{"compound": "barium stannate", "space_group": "R-3, no. 148", "system": "under 20 GPa", "method": "PET-OMat-S (machine-learned potential)", "V/N [Å^3/atom]": 14, "lab value": "BaSnO3 (Pm-3m) at ambient pressure: volume = 13.87 Å³/atom (diffraction)"}
{"compound": "WAu4", "space_group": "R-3m", "method": "r2SCAN", "V/N [Å^3/atom]": 17}
{"compound": "CdHgZnSe3", "space_group": "P3m1", "method": "MACE-MPA-0 (machine-learned potential)", "lowest optical-branch frequency at the BZ center (negative for an imaginary mode) [1/cm]": 24.50}
{"compound": "YbMn2Ge2", "space_group": "I4/mmm, no. 139", "system": "(001) in-plane biaxial strain of +1.6%", "method": "PBEsol", "remark": "not the ground state; 4f moments left out", "magnetic moment [μ_B/atom]": 0.8}